Calculated properties

When the (10-10) surface of PdCo2 (space group P-3m1) (4.6 Å film) is calculated with PBE, the E_vac − EF is 4.66 eV. When MgO6Zn5 (space group R3) is calculated with HSE06, the calculated largest eigenvalue gap in the neighborhood of the Fermi level is 2.812 eV and the calculated HOMO-LUMO gap is 2.812 eV. When the (100) surface of PdNiGe (space group P4/nmm) (9.1 Å film) is calculated with MACE-MPA-0 (machine-learned potential), the surface energy per unit area is 1.36 J m⁻². We ran PBE on a slab model of the (11-20) surface of GeTe (ca. 13 Å thick, outermost germanium exchanged for lead) and found that its ionization potential is 4.12 eV. We ran LAK on the (110) surface of BeTe (space group F-43m) (9.9 Å film) (remark: doubtful: it includes the strain energy of another functional's geometry) and found that its surface energy per unit area is 0.44 J m⁻². When a neutral Te-on-Ga antisite in a sheet of GaTe (under +2.4% of biaxial strain in its plane, 36-atom cell) is calculated with LDA, the total spin magnetic moment of the cell is 1 μB and the maximum site-projected spin moment is 0.345 μB. When the (100) surface of TiSi (space group Cmmm) (9.0 Å film) is calculated with r2SCAN+rVV10, the E_vac − EF is 3.95 eV. When the neutral Rh_Co defect in CoRh (space group P-6m2) ((0001) biaxial strain ε = +2%, 36-atom cell, Co-rich limit) is calculated with PET-OMat-S (machine-learned potential), the defect formation energy is -0.07 eV. When Cs2CdPbF6 (space group Fm-3m) is calculated with r2SCAN, the calculated largest eigenvalue gap in the neighborhood of the Fermi level is 4.258 eV and the calculated HOMO-LUMO gap is 4.258 eV. When the (101) facet of CuO (space group P4_2/mmc) (d_slab = 5.1 Å) is calculated with PW91, the E_vac − EF is 5.75 eV. Experimentally, CuO (C2/c) has a work function of 5.34 eV (photoemission). We ran PBE on lacunar spinel GaNb4Se8 and found that its mean density of states in a window of roughly ±0.4 eV centred on EF is 0.490 states/eV per atom. We ran r2SCAN+D4 on the Te_Br defect in CdI2-type Br2Mg (-0.5% biaxial strain in the (0001) plane, 1/18 doping) and found that its total spin magnetic moment of the cell is 1 μB and its maximum site-projected spin moment is 0.415 μB. When the (100) surface of Mg2SnO4 (space group Pbam) (5.2 Å film) is calculated with SevenNet-0 (machine-learned potential), the surface energy per unit area is 1.38 J m⁻². We ran HSE06@PBE on a free-standing 2D crystal of GaInS2 (space group P-3m1) (thickness 1 layer) (remark: doubtful) and found that its electron affinity is 4.25 eV. We ran PBE on the neutral v_W defect in TaTe4W (space group P-6m2) (24-atom cell, chemical potentials of the pure elements) (remark: doubtful: it includes the strain energy of another functional's geometry) and found that its defect formation energy is 2.04 eV. We ran PBEsol on the (11-20) facet of Pb3SSeTe (space group P3m1) (d_slab = 4.3 Å) and found that its electron affinity is 3.31 eV. We ran r2SCAN on Ni2InSb (space group Pmn21) and found that its mean density of states in a window of roughly ±0.2 eV centred on EF is 0.347 states/eV per atom. We ran TPSS on Ba2GaO6V (space group Fm-3m) (remark: doubtful: it includes the strain energy of another functional's geometry) and found that its formation enthalpy is -2.51 eV per atom. When the Si_As defect (site 4 of 4) in As6BGa5 (space group Pmm2) (substituted fraction x = 1/12) is calculated with MACE-MPA-0 (machine-learned potential), the energy of substitution is 1.06 eV. When the Cl_S defect (next to 5 Pb and 1 Sn) in Pb5S3Se3Sn (space group P1) (substituted fraction x = 1/6) is calculated with MACE-MPA-0 (machine-learned potential), the energy of substitution is -0.58 eV. When the (001) facet of SbTi2 (space group I4/mmm) (d_slab = 7.4 Å) is calculated with PBE, the mean nearest-neighbour distance is 2.773 Å, the distance between the top and bottom atomic planes of the slab is 4.370 Å and the shortest interatomic distance is 2.773 Å. When a sheet of alpha-GeSe (space group Pnma) (3 layers) is calculated with LDA, the electron affinity is 3.88 eV. In the lab, GeSe (Pnma) shows an electron affinity of 4.27 eV (ionisation energy less the band gap). We ran LDA on a neutral Ag vacancy in AgScBr4 (space group R-3m) (24-atom cell) and found that its mean density of states in a window of roughly ±0.4 eV centred on EF is 0.829 states/eV per atom. When a free-standing 2D crystal of Sb2Se2Te is calculated with optB86b-vdW, the electron affinity is 4.93 eV.